Calculated properties

BaNiO3 [Pm-3m]; DFT-HSE06 (remark: doubtful); mean atomic volume 12.3 Å^3/atom [measured: BaNiO3 (P63mc): volume 13.20 Å³/atom (diffraction)]